DFT results

DFT-PBE run on rhombohedral C₄NbTa₂Ti in R3m, neutral v_Ta defect (site 2 of 2), supercell of 32 atoms finished: density of states within about 0.4 eV of the Fermi energy = 0.271 states/eV per atom
DFT-PBEsol run on molybdenum diselenide, Nb_Mo defect in a sheet, doped with 25% niobium finished: work function Φ = 5.55 eV
rev-vdW-DF2 run on cubic Mg₂PdZn in Fm3̄m, (110)-oriented surface, 9.1 Å thin film finished: density of states within about 0.2 eV of the Fermi energy = 0.502 states/eV per atom
DFT (r2SCAN) run on TiCrN2 in P4/mmm, Ni substituting for Cr, 1 in 8 (remark: doubtful: two programs disagree under PBEsol) finished: net magnetic moment of the simulation cell (spin only) = 19.61 μB
DFT-PBE run on ilmenite-type LiNbO3 in R-3, (0001) surface, 9.4 Å film (remark: doubtful: it includes the strain energy of another functional's geometry) finished: surface energy σ = 0.32 J m⁻²
DFT-PBE run on Ta2O5 in Cmmm, N substituting for O (site 2 of 3), 10% N finished: a-axis length = 3.907 angstrom, cell parameter along the b axis = 13.15 angstrom, unit cell dimension c = 3.900 angstrom, average nearest-neighbor distance at the 3-coordinate dopant site = 2.099 angstrom, relative change in mean atomic volume = 1.222 %
DFT-PBEsol run on monoclinic Cu₇Zn in P2/m, neutral v_Cu defect (site 3 of 5), 32-atom supercell, Zn-rich conditions finished: E_f = 1.29 eV
DFT-PBE run on trigonal CuS₂Zn in P3m1, (112̄0)-oriented surface, 7.5 Å thin film finished: density of states within about 0.2 eV of the Fermi energy = 0.479 states/eV per atom
PW91 run on AgAl5 in C2/m, (100) surface, 14.1 Å film (remark: doubtful: it includes the strain energy of another functional's geometry) finished: surface energy σ = 0.77 J m⁻²
SevenNet-0 (machine-learned potential) run on orthorhombic GeSiW in Amm2 finished: Voigt–Reuss–Hill shear modulus = 51.49 GPa, Hill-averaged Young's modulus = 140.5 GPa, Poisson's ratio from the Hill-averaged bulk and shear moduli = 0.364
MACE-MPA-0 (machine-learned potential) run on MnPd4Zn in P21/m (remark: not the ground state) finished: formation energy from the elements = -0.36 eV per atom
PET-OMAD-S (machine-learned potential) run on orthorhombic Al₂As₂BInSb₂ in Amm2 finished: volume per atom = 24.2 Å³ per atom
DFT-PBE run on cubic cobalt in Fd3̄m finished: volume per atom = 11.5 Å³ per atom [experimental value: Co (Fm-3m): volume = 11.13 Å³/atom (diffraction)]
PET-OMat-S (machine-learned potential) run on monoclinic AsCl₂K₄Na₄P in Pm finished: formation energy from the elements = -0.85 eV per atom
DFT-PBE run on L11 CuPt in R3̄m, (101̄0)-oriented surface, 4.7 Å thin film finished: work function Φ = 5.24 eV
DFT (LDA) run on hexagonal ILa₅Sn₃ in P6₃/mcm (remark: doubtful: it includes the strain energy of another functional's geometry) finished: formation energy from the elements = -0.93 eV per atom
DFT (r2SCAN) run on rhombohedral lithium bismuthate in R3̄, neutral Liᵢ defect, supercell of 40 atoms (remark: doubtful: a label or description may not fit the structure that was computed) finished: largest displacement magnitude among host-lattice atoms = 1.865 angstrom
HSE06@PBE run on spinel cadmium indate finished: calculated bandgap = 2.45 eV
r²SCAN+D4 run on tetragonal Bi₂CdSi in I4̄2d, (110)-oriented surface, 11.5 Å thin film finished: surface energy σ = 0.45 J m⁻²
DFT-PBEsol run on trigonal C₂SiTi in P3m1, neutral Ti_Si defect (site 4 of 4), supercell of 48 atoms finished: average outward relaxation of the first-neighbor shell around the defect = 0.101 angstrom, largest displacement magnitude among host-lattice atoms = 0.107 angstrom
DFT-PBEsol run on cubic ordered In₀.₇₅Ga₀.₂₅N in P4̄3m finished: mixing enthalpy with respect to F4̄3m InN and F4̄3m GaN = 30.23 meV atom⁻¹
DFT-PBE run on trigonal CGeSi₂ in P3m1, neutral Cuᵢ defect, supercell of 32 atoms finished: density of states within about 0.4 eV of the Fermi energy = 0.165 states/eV per atom
PET-MAD-S 1.6 (machine-learned potential) run on MgCd2C3N6 in C2/m finished: transverse wave speed cT in a polycrystalline solid = 2.783 km s⁻¹, Debye temperature from elastic constants = 402.5 K
r²SCAN+rVV10 run on orthorhombic Mo₂Se₈TaW in Pmm2 (remark: doubtful) finished: density of states within about 0.4 eV of the Fermi energy = 0.258 states/eV per atom